{"formula": "freestanding (110)-oriented tetragonal ZrO2 (P42/nmc) thin film with a thickness of 6 cation layers", "case": "Miller indices referred to a 3.6 × 3.6 × 5.2 Å cell, under -1.5% biaxial strain, clean surfaces", "xc": "HSE06 on r²SCAN+rVV10 geometries", "remark": "not checked against measurements; it may have no barrier to the lower form; only metastable", "E_surf (mean of both faces, relative to the equally strained crystal) [J/m²]": 1.68, "total energy referenced to the zero-strain bulk monoclinic phase (space group P21/c) [meV per cation]": 560.3, "magnitude of the vacuum-level step across the film [eV]": 0.01}
{"formula": "clean Cu(111)", "case": "Br atom (bonded to Hf, and to Cu of the surface; one of 2 alike) of intact adsorbed HfBr4, θ = 1.14 nm⁻²", "xc": "r²SCAN ΔSCF on r²SCAN+rVV10 geometries", "remark": "not checked against measurements", "Br 3d5/2 core-level shift (CLS) from Br bound to Hf in gas-phase HfBr4 after conversion to the vacuum scale by adding the adsorbate-free surface's work function [eV]": -2.34, "Br 3d5/2 XPS shift due to initial-state effects, relative to Hf-bound Br in HfBr4 vapor, after adding the work function of the surface without adsorbate [eV]": 0.01, "final-state component ΔE_final of the Br 3d5/2 shift from Br bonded to Hf in HfBr4 gas, after addition of the work function of the surface without adsorbate [eV]": -2.35}
{"formula": "α-cristobalite SiO2(101) with 4.9 NH2 per nm²", "case": "band of the wag of NH2 bonded to Hf and Si (one mode per cell) at the reacting site after the step N-H* + Hf(NEtMe)4 → N-Hf(NEtMe)3* + HNEtMe, 1.6 nm² cell", "xc": "r²SCAN+rVV10", "remark": "such values missed their lab check in r2SCAN+rVV10; one of several forms of this termination; the product may have lower forms", "ν̃_harm [cm^-1]": 883}
{"formula": "gas-phase insertion pathway from NbI5 + SiF2 to Nb(SiF2I)I4", "xc": "r²SCAN-D4//ωB97X-D3(BJ)", "remark": "the same calculation in ωB97M-V missed its lab check on transition metals' reaction enthalpies", "ΔH_rxn at 298 K [kJ mol⁻¹]": -142.0}
{"formula": "freestanding (001)-oriented HfO2 thin film 4 cation layers thick, cut from the ferroelectric orthorhombic Pca2_1 phase", "case": "P ∥ c, 2 H2O(ads) per face and 1 H⁺ transferred (+ face → − face) per 26 Å² cell", "xc": "LDA on r²SCAN+rVV10 geometries", "remark": "not checked against measurements", "E_surf (mean of both faces, relative to the crystal and free H2O at 0 K) [J/m²]": -0.62, "relative energy ΔE taking the bulk m-phase (P21/c) and isolated H2O at 0 K as zero [meV per cation]": -206.7, "polymorph energy of the bulk from which the slab was cut, measured from the monoclinic (P21/c) bulk [meV per cation]": 48.6}
{"formula": "CH3F* dissociation to CH3* + F* on the RhAl(110) surface exposing both Al and Rh", "xc": "r²SCAN+rVV10//rev-vdW-DF2", "remark": "the same calculation in rev-vdW-DF2 missed its lab check", "forward activation barrier from the adsorbed reactant [eV]": 0.80, "transition-state level on the energy profile, with the gas-phase reactant as zero [eV]": 0.49}
{"formula": "gaseous SnH3Ph", "case": "name: trihydrido(phenyl)tin", "xc": "ωB97M-V//ωB97X-D3(BJ)", "remark": "the ion is at best metastable", "H 1s contribution to the orbital occupied by the extra electron at the optimized anion geometry [%]": 40, "Sn 5p contribution to the orbital occupied by the extra electron at the optimized anion geometry [%]": 37, "Sn 5s contribution to the orbital occupied by the extra electron at the optimized anion geometry [%]": 14, "fraction of the relaxed anion's excess-electron orbital outside the occupied free-atom shells [%]": 6, "r_rms (added-electron orbital, anion at its optimized geometry) [angstrom]": 2.3}
{"formula": "amorphous In-Zn-O with In:Zn = 1:5", "case": "O atom (bonded to 4 Zn; 3.63 Å from the defect) at interstitial H (charge -1; as H on metal; nearest metals Zn at 1.6 Å, Zn at 1.7 Å, Zn at 2.4 Å, Zn at 2.6 Å and Zn at 3.1 Å)", "xc": "LAK on r²SCAN geometries", "remark": "such values missed their lab check; a learned potential made the glass; usually not the lowest form at this charge", "electric quadrupole coupling constant C_Q of the O-17 nucleus [MHz]": 1.37}
{"formula": "loss of one Cl atom from adsorbed Al(CH3)3Cl to the surface, forming Al(CH3)3* and Cl*, on Al-terminated RuAl(100)", "xc": "r²SCAN+rVV10//rev-vdW-DF2", "remark": "this method puts whole depositions too far uphill; an adsorbate has partly split", "reaction energy E_rxn, non-interacting separate adsorbates [eV]": -0.03}
{"formula": "second intermediate in the aqueous cleavage of the Ga-O bond of Ga(OH)2(H2O)-OGa(OH)2(H2O) (a cluster model of Ga2O3) by two HF", "case": "3 further explicit waters, etchant at 1 mol/L, its parts already together, a path on which the metal first binds the new group; at this point: with the bond whole and a new group other than water on the metal", "xc": "B3LYP-D4/C-PCM", "r(Ga–O_leaving) [angstrom]": 1.986}
{"formula": "NH3 adsorbed on α-Al2O3(1-102) fluorinated to 8.2 terminal (μ1) F and 8.2 bridging F per nm²", "case": "molecular adsorption, coverage 0.82 nm⁻²", "xc": "r²SCAN+rVV10", "remark": "the surface is metastable, as it has a lower form; a bond of the surface opens", "shortest N(adsorbate)-Al(surface) bond length [angstrom]": 1.97, "min. d(H···F), H-bond with the adsorbed molecule's N-H as the donor [angstrom]": 1.88, "largest adsorption-induced change in N-H bond length [angstrom]": 0.013}
{"formula": "wurtzite AlN containing 8.33 at.% lanthanum relative to total cations", "case": "(0001) film, -3% biaxial strain, one Al44La4N48 SQS, single-domain", "xc": "r²SCAN+rVV10", "e33^clamped-ion [C m⁻²]": -0.68, "internal-strain contribution to the piezoelectric constant e33 [C m⁻²]": 1.70, "frozen-ion elastic constant C33 [GPa]": 481}
{"formula": "the gas-phase reaction Bi(OiPr)3 + H2O → Bi(OH)(OiPr)2 + iPrOH", "xc": "PBE0-D3(BJ)", "remark": "not checked against measurements; the barrier from the reactants' complex may be much higher", "apparent enthalpy barrier of the single step at 298 K, relative to infinitely separated reactants [kJ mol⁻¹]": 11.0, "ΔS_act at 298 K, 1 bar (one step, reactants at infinite separation) [J/(mol K)]": -150}
{"formula": "layered Ruddlesden-Popper perovskite Sr3Ti2O7", "case": "(001) thin film, +1% in-plane biaxial strain, I4/mmm, ideal Ruddlesden-Popper setting with a ≤ b", "xc": "LDA", "remark": "not checked against measurements; functionals disagree on whether it's polar; its symmetry isn't settled", "ionic dipole moment per unit volume from formal charges [μC/cm²]": 0.0}
{"formula": "Si–O bond cleavage in Si(OSiH3)3-OH (SiO2 cluster model) by acetic acid in aqueous solution", "case": "3 extra explicit H2O, [etchant] = 1 M, associative pathway", "xc": "LC-ωPBE-D3(BJ)/SMD//B3LYP-D4", "remark": "this method missed its lab check; the change with temperature is unreliable", "log10 of the reaction rate per bond in 1/s from the Eyring equation at 80 °C with 1 M etchant": 1.2}
{"formula": "MgO", "sg": "Fm-3m", "case": "Fe on Mg's site, charge +1, 5 unpaired electrons, no free-carrier scattering, 1e20 defects/cm³", "xc": "r²SCAN + T-matrix and Boltzmann transport", "remark": "this method missed its lab check on dopants that give free carriers; the defect's scattering is probably a little low; leaves out scattering by the defect's spin or reorientation", "lattice thermal conductivity at 300 K with a boundary scattering length of 20 nm [W m-1 K-1]": 17.7, "lattice thermal conductivity at 300 K with a boundary scattering length of 100 nm [W m-1 K-1]": 27.9, "lattice thermal conductivity at 300 K with a boundary scattering length of 1000 nm [W m-1 K-1]": 37.4}
{"formula": "the gas-phase dissociative ionization e⁻ + SiH2(NH2) → SiH2⁺ + NH2 + 2 e⁻", "xc": "r²SCAN-D4//ωB97X-D3(BJ)", "remark": "not checked against measurements", "minimum energy thermochemically required for the reaction at 0 K [eV]": 12.51}
{"formula": "hexagonal silicon carbide", "sg": "P6_3mc, #186", "case": "substitutional V on the Si site at the Si-core 30° Shockley partial in the basal plane, 4H polytype, Burgers vector 1/3⟨1-100⟩, line along ⟨11-20⟩, glide plane (0001), core structure: glide set, with its core atoms paired along the line, one defect per 12.3 Å of line", "xc": "r2SCAN", "remark": "this method missed its lab check in Si", "defect–dislocation binding energy at EF = EV + 0.44 eV, positive for attraction [eV]": 0.48, "defect–dislocation binding energy at EF = EV + 2.44 eV, positive for attraction [eV]": 0.71}
{"formula": "InMe3 adsorbed on fluorinated anatase TiO2(101), with 5.2 terminal F and 5.2 bridging F per nm²", "case": "coverage 0.86 per nm², intact", "xc": "rev-vdW-DF2//r²SCAN+rVV10", "remark": "not checked against measurements; its spin isn't that in which it was relaxed; the gap nearly closes, so it's sensitive to the cell and method; at best metastable, as a reacted form is lower in r2SCAN+rVV10", "adsorption energy E_ads (negative = exothermic) [eV]": -0.60}
{"formula": "electron-attachment-induced OH loss from gas-phase Lu(OH)3 giving Lu(OH)2⁻", "xc": "B2GP-PLYP-D3(BJ)//ωB97X-D3(BJ)", "remark": "not checked against measurements", "minimum energy thermochemically required for the reaction at 0 K [eV]": 4.25}
{"formula": "amorphous Ga-Zn-O with Ga:Zn = 1:1", "case": "Zn atom (neighbours O at 1.98, 1.99 and 2.02 Å; H at 1.93 Å; nearest metal Ga at 2.92 Å; 1.77 Å from the defect) at an O vacancy holding one H (charge 0; as H on metal; the missing O was bonded to 2 Ga and 1 Zn; nearest metals Zn at 1.8 Å, Ga at 1.9 Å, Ga at 2.1 Å, Zn at 3.4 Å and Ga at 3.5 Å)", "xc": "LAK on r²SCAN geometries", "remark": "a learned potential made the glass; this form is never the stable one in HSE06", "l = 0 component of the spin population in the atom's PAW augmentation sphere [electrons]": 0.012, "atomic p spin population (PAW sphere) [electrons]": 0.012, "spin-up minus spin-down d occupation in the atom's PAW sphere [electrons]": 0.013}
{"formula": "gas-phase electron-impact dissociative ionization e + ZrOBr2 → ZrOBr⁺ + Br + 2e", "xc": "r²SCAN-D4//ωB97X-D3(BJ)", "remark": "not checked against measurements", "minimum energy thermochemically required for the reaction at 0 K [eV]": 11.56}
{"formula": "dissociative electron attachment to gas-phase SrBr2 yielding SrBr⁻ + Br", "xc": "B2GP-PLYP-D3(BJ)//ωB97X-D3(BJ)", "remark": "not checked against measurements", "minimum energy thermochemically required for the reaction at 0 K [eV]": 3.05}
{"formula": "rock-salt TiN", "sg": "Fm-3m", "xc": "rev-vdW-DF2", "volume [Å3/atom]": 9.5, "observed": "volume = 9.51 Å³/atom (diffraction)"}